Formula, Symmetry, System, measured, Functional, Calculated bandgap [eV]
ZrTiO4, No. 119, -, "ZrTiO4 (alloy, Pbcn): band gap 3.65 eV (diffuse reflectance at room temperature)", HSEsol, 3.57
MnFe3, No. 12, uniaxial strain ∥ [100]: +1.5%, -, LDA, 0.00
SnMoTe4, No. 11, under 2 GPa, -, PBE+D3(BJ), 0.00
Cd6S2SeTe3, No. 8, (001) in-plane biaxial strain of -1%, -, HSE06@PBE, 1.33
SiC, No. 156, -, "SiC (4H, P63mc): band gap 3.26 eV (below 5 K)", HSEsol, 2.60
AgSb2AlSe5, P3m1, -, -, TPSS, 0.00
RbMg2AsSe, No. 119, (001) in-plane biaxial strain of -0.5%, -, HSE06, 1.38
TaSbS5, No. 63, -, -, PBEsol, 0.00
TiW, Cmmm, -, -, PBEsol+SOC, 0.00
YScSi2O7, No. 5, -, -, GW (G0W0 from PBE), 7.64
CdMg2Bi2, No. 164, -, -, HSE03, 0.00
PbZnSSe, No. 187, -, -, rev-vdW-DF2, 0.17
K3Ta2NbO9, No. 123, (110) in-plane biaxial strain of +1%, -, vdW-DF, 1.56
BaTiO3, No. 20, uniaxial strain ∥ [001]: +1.5%, unstrained BaTiO3 (P4mm): band gap 3.05 eV (approximate value), PBE, 2.25
Ba2NF, No. 164, "ε_biax = +4.5% in the (0001) plane, all other strains zero", -, HSE06@PBE, 2.16
TaAg, No. 65, fixed WAg cell, -, vdW-DF2, 0.00
LaN, No. 225, fixed TmN cell, -, r2SCAN, 0.00
NaAgGa8, No. 12, -, -, PBEsol, 0.00
Pb4S2SeTe, No. 6, -, -, rev-vdW-DF2, 0.33
ZrSnS3Se, No. 156, (0001) in-plane biaxial strain of -3.6%, -, LDA, 0.00
rock-salt AlAs, Fm-3m, -, AlAs (F-43m): band gap 2.13 eV (indirect), revTPSS, 0.00
HgGa2S4, I-4, on the lattice of HgGa2Se4, "unstrained HgGa2S4 (defect chalcopyrite, I-4): band gap 2.84 eV (298 K)", LDA, 1.41
Ga6PAs5, P3m1, -2.4% biaxial strain in the (10-10) plane, -, r2SCAN, 0.79
GeSi2, C2/m, +2.4% uniaxial strain along [100], -, PBE0, 1.57
HfNbGe2Si2, C2, -1% uniaxial strain along [010], -, PBE, 0.00
LiAlNb2O6, No. 25, under 8 GPa, -, HSE06, 0.00
Hf2SnGeO8, No. 71, (001) in-plane biaxial strain of -2.4%, -, r²SCAN+rVV10, 3.08
B1 LiCl, -, "ε_biax = +3% in the (111) plane, all other strains zero", "unstrained LiCl (NaCl structure, Fm-3m): band gap 9.4 eV", HSE06, 7.36
La2YScO6, Amm2, -, -, LDA, 3.23
Mg3Al4, No. 12, (001) in-plane biaxial strain of -1%, -, LDA, 0.00
Ti2TaCo6Al3, No. 25, (001) in-plane biaxial strain of +1.5%, -, PBEsol, 0.00
Sc2InAlN4, P4/mmm, -1.5% uniaxial strain along [001], -, rSCAN, 1.26